At the AM05 level, a neutral In-on-Al antisite in InAlAsSb [P3m1] (36-atom cell, from the pure elements) (remark: doubtful: it includes the strain energy of another functional's geometry) shows a formation energy of 0.18 eV.

According to r²SCAN, Cu substituting for Mg in MgHfZn2 [Fm-3m] (1 in 8) has a substitution energy of 0.34 eV.

At the GGA-PBEsol level, Pb substituting for Y (site 2 of 2) in Gd3YO6 [R-3] (1 in 4) shows a substitution energy of 7.28 eV.

According to PBEsol+DMFT, Li substituting for Fe in B2 CoFe [Pm-3m] (1 in 16) has a largest lasting moment of a d shell in the paramagnet of 2.438 μB and a largest instantaneous moment of a d shell of 2.704 μB.

At the r²SCAN level, Sc4Si3GeO14 [R-3m] shows a volume of 9.4 Å³ per atom.

At the HSE06 level, NaAuI<sub>4</sub>O<sub>12</sub> [#1] shows a calculated widest gap near the Fermi level of 3.720 eV and a calculated gap between filled and empty levels of 3.720 eV. Experiment gives NaAuI4O12 (P1) a band gap of 2.6 eV.

According to r²SCAN, the V<sub>B</sub><sup>0</sup> defect in Pt<sub>5</sub>B<sub>2</sub> [#2] (supercell size: 28 atoms) has a density of states within about 0.4 eV of the Fermi level of 0.378 states/eV per atom.

According to r²SCAN, the V<sub>Se</sub><sup>0</sup> defect (next to 4 Sr and 2 Y) in Sr<sub>4</sub>YSe<sub>5</sub> [#87] (supercell size: 30 atoms) has a mean outward shift of the defect site's first shell of neighbours of 0.009 Å and a largest shift of a host atom of 0.169 Å.

According to r2SCAN+SOC, a (11-20) slab of PtSbSe [#156] (3.9 Å thick) has a calculated band gap of 0.00 eV.

At the r²SCAN level, Ag substituting for Si in stannite Cu2ZnSiTe4 [I-42m] (1 in 5) shows a lattice constant a of 5.998 Å, a lattice constant c of 11.89 Å, a mean distance from the doped site to its 4 nearest neighbours of 2.712 Å and a change in volume per atom of 0.582 %.

At the GGA-PBEsol level, Hf<sub>3</sub>Pd<sub>4</sub>Ge<sub>2</sub>Si<sub>2</sub> [#12] shows a density of states within about 0.4 eV of the Fermi level of 0.326 states/eV per atom.

At the HSE06 level, the V<sub>I</sub><sup>0</sup> defect (site 3 of 4) in Rb<sub>2</sub>FeI<sub>4</sub> [#4] (supercell size: 28 atoms) (remark: doubtful) shows a calculated widest gap near the Fermi level of 0.983 eV.